Formula; Symmetry; Case; experiment; Functional; Remark; Result
trigonal PbZnSSe; P3m1; -; -; DFT (PBEsol); doubtful; directionally averaged hole effective mass (harmonic mean) 0.556 mₑ
BiFeO3; R3c; +2% biaxial strain in the (10-10) plane, other dimensions held; unstrained BiFeO3 (R3c): ordered moment 3.8 μB (for Fe, approximate); HSEsol; -; largest local magnetic moment (spin contribution) 3.978 μ_B
ferroelectric LiNbO3; R3c; -; volume 10.62 Å³/atom (300 K, diffraction); MACE-MPA-0 (machine-learned potential); -; volume per atom 11.2 Å^3/atom
orthorhombic SnSiO4; Cmmm; -; -; PET-OMat-S (machine-learned potential); -; softest optical mode frequency at q = 0 (negative if unstable) 113.4 cm-1
cubic Na3OCl; Pm-3m; biaxially strained by -2% in the (111) plane; -; DFT (PBEsol); -; calculated direct gap Eg,dir 2.112 eV
orthorhombic Pt2GeSi; Pmc2_1; biaxially strained by +1% in the (001) plane; -; revTPSS; -; near-Fermi-level density of states (DOS, window half-width ≈ 0.2 eV) 0.237 states/eV per atom
Ni3Sb2PBr; C2; +2.25% uniaxial strain along [100], other dimensions held; -; DFT (PBEsol); -; near-Fermi-level density of states (DOS, window half-width ≈ 0.4 eV) 0.522 states/eV per atom
monoclinic AlScSi2O7; C2; -; -; DFT (PBE); -; avg. NN distance at the Al site (6 neighbors) 1.948 Å